Calculated properties

Q: What does Boltzmann equation in PET-MAD (on a structure that the potential relaxed and DFT didn't) give for MgPo in F-43m (temperature: 300)?
A: The phonon mean free path at 50% cumulative lattice thermal conductivity at 300 K (BTE, machine-learning potential) is 273.4 nm.

Task: estimate the the Wannier-Mott model (on r2SCAN's masses and permittivity) result for orthorhombic BaSrCdSb2 in Cmc21.
Answer: exciton radius in the hydrogenic Wannier-Mott model 44.6 Å and Wannier–Mott exciton Rydberg energy Ry* 0.016 eV

Q: What does r2SCAN meta-GGA give for monoclinic AgNO3·H2O in C2?
A: The crystallographic density D_x is 3.38 g/cm3, the formation energy with respect to competing phases is 19 meV per atom and the E_coh is 3.52 eV per atom.

Measurements on Ba2ScTaO6 (Fm-3m) find a band gap of 4.66 eV (powder, diffuse reflectance).
Task: estimate the HSE06+D3 result for cubic double perovskite Ba2ScTaO6.
Answer: calculated VBM–CBM gap 4.75 eV

Task: estimate the a calculation of effective masses (r2SCAN on HSE06's structure, without spin-orbit coupling) result for TlLaO2 in R-3m.
Answer: smallest principal effective mass of holes 0.74 m0, highest hole effective mass in any crystal direction 0.84 m0, VB1–VB2 splitting at the VBM 0.62 eV, smallest vertical gap to the next band up among states near the conduction band edge 2.38 eV and minimum splitting between the top two valence bands near the VBM 0.54 eV

Q: What does r2SCAN+D4 give for orthorhombic Nb2NClF6 in Pma2?
A: The formation energy is -2.76 eV per atom.

Task: estimate the r2SCAN+rVV10 result for tetragonal CsRh2Si2 in I4/mmm.
Answer: crystallographic density D_x 5.52 g/cm3, formation energy with respect to competing phases 130 meV per atom, E_coh 4.96 eV per atom and density of states at the Fermi energy 0.41 per eV per atom

Q: What does Boltzmann equation in PET-MAD, on a structure that the potential relaxed and DFT didn't give for trigonal K3Na3As2 in P-3m1 (temperature: 300)?
A: The wave-like tunneling fraction of κ_L at 300 K from the Boltzmann transport equation with a machine learning potential is 30 %, the proportion of heat-carrying phonon scattering due to 4-phonon interactions at 300 K (Peierls-Boltzmann equation, machine-learning force field) is 15 % and the phonon mean free path at 50% cumulative lattice thermal conductivity at 300 K (BTE, machine-learning potential) is 7.3 nm.

Task: estimate the HSE06 hybrid DFT result for monoclinic BiHg2BeF7 in Pc.
Answer: static dielectric constant 11.9

Q: What does HSE06 hybrid DFT give for Ba2AlSbO6 in Fm-3m?
A: The calculated smallest valence-to-conduction band separation at the same k-point is 3.27 eV.

Q: What does r2SCAN meta-GGA give for tetragonal LaZn2Al2 in I4/mmm?
A: The r2SCAN resistivity of a square wire of width 8 nm at 300 K is 32.9 μΩ-cm.

In the lab, BiSI (Pnma) shows a smallest direct gap of 1.63 eV (room-temperature photoluminescence peak).
Task: estimate the HSE06 hybrid DFT result for trigonal bismuth thioiodide in P3m1.
Answer: calculated smallest valence-to-conduction band separation at the same k-point 2.64 eV